1. AlB2N2P (P3m1), at 2 GPa: EV93 calculated band gap 0.40 eV
2. NaEuAg2Cu2Ge4 (C222, no. 21): HSEsol (remark: doubtful) spin polarisation near the Fermi level 1.55 %
3. MgBe3Se4 (P-43m, no. 215), under biaxial strain of +3% in the (001) plane, other dimensions fixed: r²SCAN calculated band gap 3.18 eV
4. In3AlP2Sb2 (Cmm2, no. 35): PET-MAD-S 1.6+D3(BJ) (machine-learned potential) volume 28.2 Å³ per atom
5. Ru2Ir9Co (P4/mmm), at 1.5 GPa: PBEsol volume 13.6 Å³ per atom
6. C16H10HgN4O2 (P-1, no. 2): HSE06+D3(BJ) calculated smallest direct gap 2.740 eV, hole mass (harmonic mean over directions) 1.397 m_e
7. Hg2Be4SeTe5 (P3m1, no. 156): HSE06 calculated band gap 0.78 eV
8. Y3Sc2SiTe5 (C2/m, no. 12), under biaxial strain of +1.6% in the (010) plane, other dimensions fixed: PET-OMat-S (machine-learned potential) energy relative to the unstrained cell 5.372 meV/atom, mean in-plane stress, positive in tension 1.747 GPa
9. C6Cl2N2S4 (P2_1/c, no. 14), P = 4 GPa: HSE06+D3(BJ) electron effective mass 0.95 electron masses
10. SnSeTe (C2/m, no. 12), -1% biaxial strain parallel to (100): PBEsol longest distance from Te to its first shell of neighbours 3.267 Å, strain normal to the (100) plane 1.925 %
11. SrCa6 (R-3, no. 148): PET-OMat-S (machine-learned potential) elastic constant C11 28.63 GPa, elastic constant C12 11.17 GPa, elastic constant C13 5.60 GPa, elastic constant C33 33.58 GPa, elastic constant C44 4.18 GPa
12. α-cristobalite GeO2 (P41212), +2% uniaxial strain along [100]: HSE06 calculated smallest direct gap 5.524 eV, energy relative to the unstrained cell 0.698 meV/atom, uniaxial stress, positive in tension 1.009 GPa; vs observed: unstrained GeO2 (rutile, P42/mnm): band gap = 4.68 eV (10 K, optical absorption)
13. V4Pd4AgAu3 (C2), +1% biaxial strain in the (001) plane, other dimensions held: PBEsol (remark: doubtful) mean distance to the nearest neighbour 2.711 Å, shortest distance from V to its first shell of neighbours 2.707 Å, longest distance from V to its first shell of neighbours 2.837 Å
14. C6H6In2Br2Se4 (P-1, no. 2), P = 1 GPa: HSE06+D3 calculated band gap 3.85 eV
15. YTiBr6 (Fm-3m, no. 225): SevenNet-l3i5 (machine-learned potential) bulk modulus 31 GPa
16. Ti5TaSb2 (P-4m2, no. 115), uniaxially strained by +1% along [001]: r²SCAN energy relative to the unstrained cell 1.029 meV/atom, uniaxial stress, positive in tension 1.814 GPa